First-principles data

Within r2SCAN meta-GGA, In3AlSb4 (Pmm2) is found to have a mean atomic volume of 33.7 Å^3/atom.
hexagonal CaIrO3 (calcium iridate) (P6_322, #182) was studied in mBEEF, where its mean atomic volume equals 13.8 Å^3/atom. Experiment gives CaIrO3 (Cmcm) a volume of 11.31 Å³/atom (205 K, diffraction).